Calculated properties

Compound, Space group, System, Method, Remark, Result, observed
Sc3Hf2Sb3, Pnma, -, r2SCAN+rVV10, -, density 7.97 g/cc; E_hull (compound itself excluded from the hull) 33 meV atom⁻¹; cohesive energy (E_coh) 5.14 eV per atom; DOS at the Fermi level 0.45 per eV per atom, -
Sr4TiN4, "P-1, #2", -, r²SCAN, -, density 4.56 g/cc; E_hull (compound itself excluded from the hull) -9 meV atom⁻¹; cohesive energy (E_coh) 4.59 eV per atom, -
AgBiS2 (silver bismuth sulfide), "R-3m, #166", -, r2SCAN+D4, -, total magnetic moment per atom 0.00 μB/atom, -
LiRhSn4, "I4/mcm, #140", -, r2SCAN+rVV10, -, {001} Wulff area fraction 10.9 %, -
LaCuSe2, P3m1, -, r²SCAN, -, formation energy per atom -1.45 eV per atom, -
CdGeSbP, "Cc, #9", -, r2SCAN+rVV10, -, total magnetic moment per atom 0.00 μB/atom, -
marcasite-type nickel diselenide, "Pnnm, #58", (010)-oriented surface, r²SCAN, "on (010), C next to Ni, H to Ni and Se", final-state energy for CH4 dissociation onto adjacent sites (r2SCAN) 1.51 eV, -
K3BiCd2O6, "C2/m, #12", (131)-oriented surface, r²SCAN, with the H2O split, adsorption energy of H2O at a cation site -1.13 eV; ΔΔE_ads(H2O − NH3) at a metal/metalloid ion site -0.60 eV, -
Na3Mg4InSi8O22F2, P1, -, r²SCAN, -, mean atomic volume 11.4 A^3/atom, -
Cs2KGaF6, "Fm-3m, #225", -, HSE, -, theoretical E_g^dir 8.86 eV, -
Ti4SiN3, P63/mmc, -, r²SCAN, -, mean atomic volume 10.9 A^3/atom, -
LiGe2P3, "Cmc2_1, #36", -, r²SCAN, -, formation energy per atom -0.22 eV per atom, -
Hf3NbO, "Pm-3m, #221", (100)-oriented surface, r²SCAN, -, surface formation energy 1.87 J m⁻², -
SrV4O9, "P4/n, #85", -, r2SCAN+U, -, theoretical E_g after Li filling 0.83 eV, -
MgGeP2, I-42d, Ag on Mg's site, "the study of a defect (r2SCAN, along one configuration coordinate)", -, full width at half height of the defect luminescence band at 300 K 0.21 eV; Huang–Rhys parameter S of the defect center 4.4, -
Sr2SnS4, Ama2, -, r2SCAN+rVV10, -, formation energy per atom -1.65 eV per atom, -
KDyO2, R-3m, "neutral O vacancy, O-rich", r²SCAN, -, E_f 7.19 eV, -
scheelite-type hafnium germanate, -, -, PBE0, -, mean atomic volume 10.3 A^3/atom, volume 10.34 Å³/atom (diffraction)
NdCrO3 (neodymium chromite), "Pnma, #62", -, r2SCAN+U, 4f moments left out, largest atom-resolved magnetic moment 2.38 μ_B; J_s 0.00 T; energy change from FM to the most stable non-FM ordering -46 meV per magnetic atom, "ordered moment 2.6 μB (orthorhombic perovskite, for Cr, neutron diffraction)"
1T-tin disulfide, -, (0001)-oriented surface, r2SCAN+rVV10, -, CBM depth below vacuum (semi-local functional) 5.23 eV; semilocal IP 6.82 eV, "SnS2 (P-3m1): electron affinity 4.16 eV (single crystal, 300 K, slight surface contamination, possible band bending, XPS and IPES), ionisation energy 6.54 eV"
MgIrGa, "Pnma, #62", -, r²SCAN, -, shear modulus G 32 GPa; Young's modulus 88 GPa, -
KV3O7, "Pmmn, #59", -, r²SCAN, -, density 3.15 g/cc; E_hull (compound itself excluded from the hull) 33 meV atom⁻¹; cohesive energy (E_coh) 5.73 eV per atom, -
PrPd3Au2, "P6/mmm, #191", -, r²SCAN, -, mean atomic volume 19.3 A^3/atom, -
Hg2CdTe2S, "Cmc2_1, #36", O interstitial (O_i), "the study of a defect (r2SCAN+rVV10, against HSE06's band edges)", -, defect formation enthalpy at mid-gap E_F under the growth conditions most favourable to the defect 1.43 eV; interstitial formation energy at mid-gap (elemental reference) -0.55 eV, -
Ti6BN3, "P2_1/m, #11", "(10-3)-oriented surface, slab: large", r²SCAN, -, r²SCAN ΔE_ads(Cl) -3.44 eV; DFT-r2SCAN OH adsorption energy -3.09 eV; E_ads(Cl) − E_ads(OH) (r²SCAN) -0.343 eV, -
Ag2HgGeTeSe3, "Cm, #8", -, QSGW, -, theoretical bandgap energy 0.58 eV, -
Zr5P2Te4, "R-3m, #166", (0001)-oriented surface, r2SCAN+rVV10, -, surface formation energy 0.19 J m⁻², -
SrCu9Si2, "I4_1/amd, #141", (101)-oriented surface, r²SCAN, -, surface formation energy 1.34 J m⁻², -
Ag3SbTe3, "R-3, #148", -, a search for surface states (r2SCAN+rVV10), may differ on a face or cut of like energy, theoretical band gap narrowing due to unoccupied surface states 0.18 eV; theoretical in-gap extent of occupied surface states above the bulk VBM 0.00 eV; theoretical portion of the bandgap spanned by surface states 0.18 eV, -
NaLuTi2O6, Pmc21, (111) surface, r²SCAN, -, surface formation energy 1.28 J m⁻², -
Mg8Zn3SnTe12, P1, -, DD-r2SCANH with spin-orbit coupling, -, theoretical bandgap energy 2.25 eV, -
In2SbSe, "P4/mmm, #123", (001)-oriented surface, r2SCAN+rVV10, -, surface formation energy 0.51 J m⁻², -